According to SG4, Rb2SeBr4 [I4/mmm, No. 139] ((110) biaxial strain, ε = +1%) has an E(ε) − E(0) of 0.289 meV atom⁻¹ and an average in-plane stress (tensile positive) of 0.153 GPa. According to PET-OMAD-S (machine-learned potential), PbGa2MgN4 [I-42m, No. 121] has a K_0 of 140 GPa. At the r2SCAN+rVV10 level, Ti2VHfS8 [P3m1, No. 156] (constrained to the HfZrTi2S8 lattice) shows a maximum site-projected spin moment of 1.307 Bohr magnetons. At the r²SCAN level, TaCa2KO5 [Immm, No. 71] shows a crystal density of 4.887 g/cm³, a mean nearest-neighbour distance of 2.157 angstrom, a lattice parameter a of 3.955 angstrom, a b-axis lattice constant of 5.954 angstrom, a lattice parameter c of 10.97 angstrom and a K-site bond length averaged over the 10 nearest neighbours of 2.969 angstrom. According to AM05, Zn2Au2Ba3As4 [P-3m1, No. 164] (remark: doubtful: it includes the strain energy of another functional's geometry) has a formation energy from the elements of -0.77 eV atom⁻¹. Measurements on unstrained SiC (3C (zinc blende), F-43m) find a highest zone-centre phonon of 797.5 cm⁻¹ (292 K, FTIR reflectance). According to r²SCAN, wurtzite SiC (-0.8% strain applied along the [1-100] axis) (remark: without LO-TO splitting) has a highest optical phonon frequency at Γ of 851 cm⁻¹. According to r2SCAN+D3(BJ), Ba3GeS3O2 [Cmm2, No. 35] has a relative permittivity ε_r (electronic contribution, averaged over directions) of 4.137 and a direction-averaged n(0) of 2.034. According to LAK, In3AlP2AsSb [P1, No. 1] (remark: doubtful: it includes the strain energy of another functional's geometry) has an In4P2AsSb–Al4P2AsSb mixing energy (I-4 endmembers as reference) of 5.590 meV atom⁻¹. According to r²SCAN, In2Zr4BN [P-3m1, No. 164] has a bulk resistivity at room temperature of 33.3 μΩ·cm. At the r2SCANh level, KVBr6 [F-43m] shows a computed band gap of 1.02 eV. At the PET-OMat-S (machine-learned potential) level, MgCdGe2Bi3As [P1] shows a G_H of 11.84 GPa, a Young's modulus E in the Hill approximation of 31.75 GPa, a max. Γ phonon freq. (computed cell) of 273.2 cm⁻¹, a MgCdGe2As4–MgCdGe2Bi4 mixing energy (I-4 endmembers as reference) of 6.830 meV atom⁻¹, a polycrystalline Poisson's ratio ν (Hill average) of 0.341 and a polycrystalline P-wave velocity of 2.822 km/s. According to GGA-PBEsol, Cd2HgSe3 [P3m1] has a computed band gap of 0.00 eV.